We ran OFR2 on AuIn<sub>3</sub>P<sub>2</sub>Se<sub>2</sub> (space group P-4m2) and found that its energy of formation is -0.3 eV per atom.
We ran r²SCAN+D3(BJ) on SrInAgSe<sub>3</sub> (space group Cmcm) (on the lattice of SrYAgSe3) and found that its computed band gap is 0.4 eV.
When PbTl<sub>2</sub>Se<sub>2</sub>O<sub>8</sub> (space group R-3m) is calculated with TM, the computed band gap is 3.3 eV.
When RePd<sub>2</sub> (space group Cmcm) is calculated with r²SCAN+SOC, the density of states within about 0.2 eV of the Fermi level is 0.704 states/eV per atom.
Experimentally, RbLaO2 (R-3m) has a = 3.739, c = 19.64 Å (diffraction). When RbLaO2 (space group R-3m) is calculated with DFT (PBEsol), the lattice constant a is 3.711 Å, the lattice constant c is 19.41 Å, the density is 5.518 g/cm³ and the mean distance to the nearest neighbour is 2.576 Å.
When MgHgZn2Se4 (space group I-42m) is calculated with HSE06 hybrid DFT, the computed smallest direct gap is 1.930 eV.
When NbIrCoAl (space group F-43m) is calculated with r2SCAN meta-GGA, the density is 10.71 g/cm³, the mean distance to the nearest neighbour is 2.653 Å, the lattice constant a is 6.128 Å and the mean distance from the Nb site to its 8 nearest neighbours is 2.653 Å.
We ran DFT (PBEsol) on B<sub>4</sub>CO<sub>4</sub> (space group I-4) (at 10 GPa) (remark: without LO-TO splitting) and found that its top optical phonon is 1204 cm⁻¹.
We ran DD-r²SCANH on ScAgW<sub>2</sub>O<sub>8</sub> (space group I-4m2) (at 7.5 GPa) and found that its computed smallest direct gap is 3.429 eV.
When RuAl2 (space group I4/mmm) (+1.5% uniaxial strain along [001]) is calculated with DFT (PBEsol) (remark: without LO-TO splitting), the top optical phonon is 441 cm⁻¹.
When TiSeTe (space group F-43m) is calculated with TASK, the density of states within about 0.4 eV of the Fermi level is 0.355 states/eV per atom.
We ran r2SCAN meta-GGA on Be<sub>3</sub>CdSe<sub>2</sub>Te<sub>2</sub> (space group C2) and found that its bulk modulus is 61 GPa.
In experiments on Te (rhombic), the density is 6.24 g/cm³ (293 K). When Te (space group R-3) is calculated with HSE06 hybrid DFT, the lattice constant a is 12.29 Å, the lattice constant c is 5.291 Å, the density is 5.506 g/cm³, the mean distance to the nearest neighbour is 2.780 Å, the shortest distance from Te to its first shell of neighbours is 2.780 Å and the longest distance from Te to its first shell of neighbours is 3.694 Å.
We ran DFT (PBEsol) on Sc3HfZr2Ni6 (space group C2/m) (remark: without LO-TO splitting) and found that its top optical phonon is 241 cm⁻¹.
When LaCeIr<sub>2</sub>Ga<sub>6</sub> (space group Amm2) (-1% biaxial strain in the (001) plane) is calculated with HISS, the computed band gap is 0.0 eV.
When Cs<sub>2</sub>SnTeO<sub>6</sub> (space group R3) is calculated with DFT (PBEsol), the lowest optical phonon at the zone centre (negative if imaginary) is 73.92 cm⁻¹, the mean electronic relative permittivity is 3.366, the long-wavelength refractive index (mean over directions) is 1.835 and the birefringence (extraordinary less ordinary index) is -0.130.
We ran rVV10 on Sn<sub>2</sub>O<sub>3</sub> (space group C2/m) (+1% biaxial strain in the (001) plane) and found that its volume is 16 Å³ per atom.
When HfPdCu<sub>4</sub> (space group F-43m) is calculated with MACE-MPA-0 (machine-learned potential) (remark: without LO-TO splitting), the top optical phonon is 300 cm⁻¹.
When Ba<sub>2</sub>ZnGe (space group Fm-3m) is calculated with SevenNet-0 (machine-learned potential) (remark: without LO-TO splitting), the top optical phonon is 68 cm⁻¹.
We ran DFT (PBEsol) on Ba<sub>2</sub>Pb<sub>2</sub>P<sub>2</sub>O (space group I4/mmm) and found that its volume is 27 Å³ per atom.
We ran r²SCAN+D3(BJ)-ATM on ScGaN<sub>2</sub> (space group P1) and found that its mean electronic relative permittivity is 5.998 and its long-wavelength refractive index (mean over directions) is 2.449.
When YAl<sub>2</sub>InO<sub>6</sub> (space group R-3) is calculated with DFT (PBEsol) (remark: doubtful), the hole mass (harmonic mean over directions) is 1.898 m_e.
We ran DFT (PBEsol) on HfTi3Ru2Pt2Sb4 (space group C2) and found that its bulk modulus is 157 GPa.
We ran r²SCAN+rVV10 on ScZrNi<sub>2</sub> (space group P4/mmm) (on the lattice of ScZrRu2) and found that its density of states within about 0.2 eV of the Fermi level is 0.859 states/eV per atom and its mean Fermi velocity is 4.176 10⁵ m/s.
In experiments on Sr2VO4 (I4/mmm), the band gap is 0.2 eV (film, optical conductivity). When α-Sr<sub>2</sub>VO<sub>4</sub> (space group I4/mmm) is calculated with TM, the computed band gap is 0.0 eV.
We ran PBEsol+D3(BJ) on Pb<sub>3</sub>Hg<sub>5</sub>S<sub>6</sub>Se<sub>2</sub> (space group P3m1) (remark: doubtful: it includes the strain energy of another functional's geometry) and found that its energy of formation is -0.2 eV per atom.
We ran PET-MAD-S 1.6 (machine-learned potential) on KAg<sub>2</sub>AlF<sub>6</sub> (space group Fm-3m) and found that its lowest optical phonon at the zone centre (negative if imaginary) is -159.8 cm⁻¹.
When Ag<sub>2</sub>CuIn (space group P4/mmm) is calculated with LDA (VWN), the density of states within about 0.2 eV of the Fermi level is 0.294 states/eV per atom and the mean Fermi velocity is 11.38 10⁵ m/s.
When WMoRhAg (space group Pmmm) is calculated with HSE06 hybrid DFT, the energy of formation is 0.4 eV per atom.
We ran PET-OMat-S (machine-learned potential) on CuAuIn<sub>4</sub> (space group P4/mmm) and found that its bulk modulus is 53 GPa.
We ran HSE06 hybrid DFT on Ca2NiPd (space group Fm-3m) (remark: doubtful: a missing or small moment may come from starting with too little spin, or none) and found that its density of states within about 0.2 eV of the Fermi level is 0.344 states/eV per atom and its mean Fermi velocity is 6.029 10⁵ m/s.
When LuCuO2 (space group R-3m) is calculated with N12, the computed smallest direct gap is 3.048 eV.